First-principles data

HLE17 predicts that tetragonal titanium niobium germanide Ti2NbGe2 (P4/mbm, No. 127) has a theoretical band gap of 0.0 eV. LDA gives C4H8I4Sn (P-421c) (at 6 GPa) a volume of 14 Å³ per atom. Experiment gives C4H8I4Sn (P-421c) at ambient pressure a volume of 19.25 Å³/atom (298 K, diffraction). MACE-MPA-0 (machine-learned potential) gives triclinic sodium aluminum gallium oxide Na4AlGa3O8 (P1, No. 1) a lowest optical phonon at the zone centre (negative if imaginary) of 106.5 cm⁻¹. SevenNet-0 (machine-learned potential) gives monoclinic barium strontium germanide BaSrGe4 (P2/m, No. 10) a shear modulus (Hill average) of 8.83 GPa, a Young's modulus (Hill average) of 24.69 GPa, a Poisson's ratio (Hill average) of 0.399, a longitudinal speed of sound in a polycrystal of 3.181 km/s, a transverse speed of sound in a polycrystal of 1.306 km/s and an elastic Debye temperature of 145.7 K. SOGGA gives tetragonal Al4C2SSe (I-4, No. 82) a hole mass (harmonic mean over directions) of 0.427 m_e, a shear modulus (Hill average) of 62.28 GPa, a Young's modulus (Hill average) of 157.9 GPa, an elastic constant C11 of 169.7 GPa and an elastic constant C12 of 81.57 GPa. LDA predicts that orthorhombic iron monoboride (Cmcm, No. 63) (spins 120° spiral) has a largest spin moment on one atom of 0.911 μB and an energy relative to the parallel start of 69.19 meV per Fe atom. Experiment gives FeB (Pnma) an ordered moment of 1.1 μB (for Fe, 4 K, magnetisation). r2SCAN+rVV10 gives monoclinic C5RuSe5 (C2/c, No. 15) a hole mass (harmonic mean over directions) of 1.050 m_e. LDA predicts that rhombohedral CS14 (R-3m, No. 166) (remark: without LO-TO splitting) has a highest zone-center phonon of 1532 cm⁻¹. SCAN gives trigonal Sc3As2Se (P-3m1, No. 164) a density of states within about 0.2 eV of the Fermi level of 0.281 states/eV per atom. PBEsol gives omega-phase titanium (+1% uniaxial strain along [0001], other dimensions held) (remark: doubtful: the average over energy may be far from the value at the Fermi level itself, and can even change the other way) a density of states within about 0.2 eV of the Fermi level of 1.001 states/eV per atom. PET-MAD-S 1.6 (machine-learned potential) predicts that monoclinic tantalum niobium selenide Ta2NbSe4 (Pm, No. 6) has a volume of 22 Å³ per atom. SevenNet-0 (machine-learned potential) predicts that BeCu2GeO4 (I-4) has a formation energy of -1.4 eV per atom. PET-OMat-S (machine-learned potential) gives double perovskite strontium yttrium tantalate (at 12 GPa) a volume of 13 Å³ per atom. Experimentally, Sr2YTaO6 (P21/c) at ambient pressure has a volume of 14.04 Å³/atom (293 K, diffraction). HSE06 gives tetragonal strontium zirconium nitride SrZrN2 (I-42d, No. 122) (at 6 GPa) an electron effective mass of 0.62 electron masses. HSE06 gives monoclinic IrPtW2Mo3Ti (Pm, No. 6) a formation energy of -0.2 eV per atom. PBEsol gives tetragonal Fe-Ru-Pt-Ni compound FeRuPt4Ni4 (P4mm, No. 99) (+1.5% biaxial strain in the (110) plane) a theoretical band gap of 0.0 eV. SevenNet-l3i5 (machine-learned potential) gives tetragonal Ni-Rh compound Ni4Rh (I4/m, No. 87) a formation energy of 0.0 eV per atom. MACE-MPA-0 (machine-learned potential) predicts that monoclinic lithium lanthanum tantalum oxide LiLa2TaO6 (P2_1/c, No. 14) (at 12 GPa) has a volume of 12 Å³ per atom. r2SCAN+rVV10 gives tetragonal Mg-Ta-Pd-Au compound MgTaPdAu (P4mm, No. 99) (remark: doubtful: it includes the strain energy of another functional's geometry) a formation energy of -0.4 eV per atom. HSE06 gives orthorhombic Ti-W-Pt-Al compound TiWPt2Al4 (Pmm2, No. 25) (-3% biaxial strain in the (001) plane, other dimensions held) a theoretical band gap of 0.0 eV. PBEsol gives orthorhombic Ca-Pd-Al-Cd compound Ca4Pd4AlCd (Pmmm, No. 47) a formation energy of -0.7 eV per atom. evGW0@r2SCAN gives orthorhombic scandium orthophosphate (Cmcm, No. 63) a theoretical smallest direct gap of 7.311 eV. PBEsol+SOC gives cubic perovskite calcium manganate (remark: not the ground state) a density of states within about 0.2 eV of the Fermi level of 0.450 states/eV per atom, a largest spin moment on one atom of 2.566 μB and a largest orbital moment on one atom, in size of 0.032 μB. When CaMnO3 (perovskite, Pnma) is measured, the ordered moment is 2.7 μB (for Mn, 97% of Mn as Mn4+). PBEsol gives rhombohedral Sc4Si3GeO14 (R-3m, No. 166) an onset of strong absorption (10 per μm) of 4.693 eV, a reflectance at 589 nm of 14.28 %, a refractive index at 589 nm of 2.215, an extinction coefficient at 589 nm of 0.000, a refractive index at 193 nm of 2.521 and an extinction coefficient at 193 nm of 1.158. r²SCAN gives rhombohedral silver copper chloride Ag4CuCl5 (R3m, No. 160) (+1.6% biaxial strain in the (0001) plane) a hole mass (harmonic mean over directions) of 1.524 m_e, an energy relative to the unstrained cell of 0.514 meV/atom and a mean in-plane stress, positive in tension of 0.295 GPa. BEEF-vdW gives tetragonal lutetium silver sulfide LuAgS2 (I4_1md, No. 109) an electron effective mass of 0.27 electron masses. MACE-MPA-0 (machine-learned potential) gives trigonal Mo-Co-Ni compound Mo4Co3Ni3 (P3m1, No. 156) a volume of 13 Å³ per atom. vdW-DF3-opt1 gives tetragonal aluminum gallium arsenide Al4GaAs5 (I-4, No. 82) a hole mass (harmonic mean over directions) of 0.200 m_e. MACE-MPA-0 (machine-learned potential) gives tetragonal chromium silicide Cr7Si (I4/mmm, No. 139) (remark: without LO-TO splitting) a highest zone-center phonon of 355 cm⁻¹. r²SCAN predicts that monoclinic Au-Cu compound Au7Cu2 (C2/m, No. 12) has a density of 17.04 g/cm³, a mean distance to the nearest neighbour of 2.753 Å, a lattice constant a of 12.25 Å, a lattice constant b of 4.030 Å, a lattice constant c of 6.279 Å and a β of the conventional cell of 108.7 °. PBEsol gives tetragonal Ti-Zn compound Ti3Zn (I4/mmm, No. 139) a density of states within about 0.2 eV of the Fermi level of 0.920 states/eV per atom and a mean Fermi velocity of 2.148 10⁵ m/s. PBEsol predicts that Fe3S4 (C2/m) has a magnetic moment of 0.1 μB per atom. When Fe3S4 (Fd-3m) is measured, the saturation moment per atom is 0.4843 μB (powder, 10 K, magnetometry).